Within PBEsol, Sc5In2N7 (C2/m) (-0.75% biaxial strain in the (001) plane) is found to have a mean electron mass of 0.37 m_e.
Li3PO4 (Pnma) was studied in r2SCAN, where its mean electron mass equals 0.64 m_e.
Within PBEsol, cubic CMo (Fm-3m, cubic) is found to have a density of states within about 0.2 eV of the Fermi level of 0.618 states/eV per atom and a mean Fermi velocity of 6.020 10⁵ m/s.
CdS2Zn (P3m1, trigonal) (+1% [0001] uniaxial strain) was studied in PBEsol (remark: doubtful), where its mean electronic relative permittivity equals 6.212 and its long-wavelength refractive index (mean over directions) equals 2.492.
Within PBE, Cd2HgMg2Se5 (P3m1, trigonal) (remark: doubtful: the gap is so narrow that the bands may be inverted) is found to have a hole mass (harmonic mean over directions) of 0.173 m_e.
Li2Sr (Fd-3m, cubic) was studied in LDA (remark: without LO-TO splitting), where its top optical phonon equals 286 cm-1.
CuSb4 (Ccce, orthorhombic) was studied in LDA, where its volume equals 24.2 Å³/atom.
HfSnTe4 (Imma, orthorhombic) was studied in MACE-MPA-0 (machine-learned potential), where its volume equals 34.5 Å³/atom.
Experiment gives MnH2O2 (P-3m1) a bulk modulus of 41 GPa (powder, neutron diffraction under pressure). pyrochroite MnH2O2 (P-3m1) was studied in LDA (remark: not the ground state), where its bulk modulus equals 71 GPa.
B3InP4 (P-4m2) was studied in GFN1-xTB (tight binding), where its density of states within about 0.2 eV of the Fermi level equals 0.046 states/eV per atom.
As measured, unstrained Cu2MnSn (Fm-3m) has a volume of 14.72 Å³/atom (diffraction). Cu2MnSn (Ama2, orthorhombic) (+1% [100] uniaxial strain) was studied in PBEsol (remark: not the ground state), where its volume equals 14.0 Å³/atom.
Within PET-OMat-S (machine-learned potential), AgCoCu (Imm2, orthorhombic) (under 9 GPa pressure) is found to have a volume of 12.8 Å³/atom.
Within LDA, Cu5Ni2 (R-3m, rhombohedral) (biaxial ε∥ = +2.4%, (0001) plane) is found to have a density of states within about 0.2 eV of the Fermi level of 0.544 states/eV per atom, an energy relative to the unstrained cell of 13.44 meV/atom and a mean in-plane stress, positive in tension of 8.055 GPa.
KLaO6Ru2 (P4/mmm, tetragonal) (applied [110]–[001] shear of +2.4%) was studied in PBEsol, where its theoretical band gap equals 0.00 eV.
Within r2SCAN+D3(BJ), AsBi5Se4Te5 (P3m1, trigonal) is found to have a volume of 31.0 Å³/atom.
When unstrained Ni0.75Pt0.25 (alloy) is measured, the saturation moment per atom is 0.44 μB. Within PBEsol, Ni3Pt (Pmmm, orthorhombic) (+1.6% [010] uniaxial strain) is found to have a net moment of 0.58 μB/atom.